Calculated properties

compound & space group & system & functional & remark & result & experimental value \\
\hline
Ga₂Fe₂S₅ & P-3m1 & two-dimensional crystal, 2 layers thick & v2-sregTM & not the ground state & electron affinity χ 4.32 eV & - \\
MgSO₄ & Pmn2₁ & neutral O monovacancy (site 2 of 3), supercell size: 24 atoms, reference: pure elements & DFT-HSE06 & - & E_form 2.77 eV & - \\
L12 InAg₃ & - & (111) surface plane, d_slab = 4.8 Å & optB86b-vdW & doubtful: the k-mesh, or the interpolation on it, may be too coarse & DOS within ~0.2 eV of EF 0.155 states/eV per atom & - \\
Ga₅AlAg₁₂ & P-62m & - & PET-OMat-S (machine-learned potential) & - & bulk modulus K 83 GPa & - \\
Al₂MgO₄ spinel & - & - & SevenNet-l3i5 (machine-learned potential) & - & volume per atom 9.7 Å³ per atom & volume = 9.45 Å³/atom (diffraction) \\
ZnAs2 & P21/c & Tl substituting for Zn (site 2 of 2), 12.5% Tl & DFT-r2SCAN & - & lattice parameter along the a axis 9.319 Å; b-axis lattice constant 7.724 Å; c lattice constant 8.220 Å; ⟨d⟩ from the doped site to its 4 NNs 2.722 Å; relative variation of the volume per atom 3.355 % & - \\
KHSeO₃ & P-1 & - & HISS & - & calculated energy gap 6.55 eV & - \\
Mg5CdGa2 & Amm2 & - & PET-OMat-S (machine-learned potential) & - & elastic-constant Debye temperature TD 248.4 K & - \\
NbTi₂Ge₂ & P4/mbm & - & DFT-PBEsol & - & lowest optical phonon frequency at Γ (imaginary shown as negative) 116.0 1/cm & - \\
Mg₈SiGe₃O₁₆ & Pm & - & OFR2 & doubtful: it includes the strain energy of another functional's geometry & ΔH_mix relative to Mg₂SiO₄ (Pnma) and Mg₂GeO₄ (Pnma) 2.204 meV per atom & - \\
PtMnTe₄ & P2/m & - & PBEsol+DMFT & - & maximum long-time d-shell magnetic moment in the paramagnetic phase 2.819 Bohr magnetons; largest instantaneous d-shell magnetic moment 3.110 Bohr magnetons & - \\
Pd₃Pt₄Ru & I4/mmm & - & DFT-PBEsol & - & elastic stiffness c33 341.7 GPa; elastic stiffness c44 113.9 GPa; Poisson's ratio from the Hill-averaged bulk and shear moduli 0.340; longitudinal acoustic velocity (polycrystalline average) 4.766 km s⁻¹; vt (polycrystal) 2.346 km s⁻¹; elastic-constant Debye temperature TD 320.9 K & - \\
AuBa₂N₂ & C2/c & - & vdW-DF3-opt1 & - & DOS within ~0.2 eV of EF 0.621 states/eV per atom & - \\
Rh₃S₈ & R-3 & neutral interstitial S, Rh-rich environment, 33 atoms per supercell & DFT-HSE06 & doubtful: it includes the strain energy of another functional's geometry & E_form 4.27 eV & - \\
BiYLa & P4/nmm & neutral La monovacancy, 24-atom supercell & DFT-r2SCAN & - & DOS within ~0.4 eV of EF 0.961 states/eV per atom & - \\
AuBiTe & P213 & - & PET-OMat-S (machine-learned potential) & - & volume per atom 28.7 Å³ per atom & - \\
Ca₃SrGe₂S₈ & C2 & - & DFT (LDA) & doubtful: it includes the strain energy of another functional's geometry & ΔH_mix relative to Ca₂GeS₄ (Fddd) and Sr₂GeS₄ (Fddd) 1.522 meV per atom & - \\
BaMg2Ag4 & I4/mmm & neutral Mg-on-Ag antisite, 28-atom cell, from the pure elements & DFT-r2SCAN & - & E_form 0.28 eV & - \\
Zn₂Ba & Imma & (110) surface plane, d_slab = 4.2 Å & DFT-r2SCAN & - & DOS within ~0.2 eV of EF 0.504 states/eV per atom & - \\
Ag2Cu3 & P4/nmm & Zn substituting for Ag (13-fold site), 1 in 16 & BEEF-vdW & - & DOS within ~0.4 eV of EF 0.302 states/eV per atom & - \\
FeCrVSi & F-43m & (110) surface plane, d_slab = 6.0 Å & DFT-PBEsol & - & average nearest-neighbor distance 2.378 Å; z_max − z_min of the slab's atomic positions 4.178 Å; minimum interatomic distance 2.338 Å & - \\
ThSiSe & I4/mmm & - & DFT-r2SCAN & - & lattice parameter along the a axis 4.003 Å; c lattice constant 17.74 Å & - \\
Ga₃WHf₂ & R-3m & - & HISS & - & DOS within ~0.4 eV of EF 0.369 states/eV per atom; shear modulus (VRH average) 103.6 GPa; VRH-averaged elastic modulus E 257.6 GPa; elastic stiffness c11 281.2 GPa; elastic stiffness c12 96.87 GPa; elastic stiffness c13 110.3 GPa & - \\
Au3Bi5Sb & P31m & - & DFT-PBEsol & - & lowest optical phonon frequency at Γ (imaginary shown as negative) 28.33 1/cm & - \\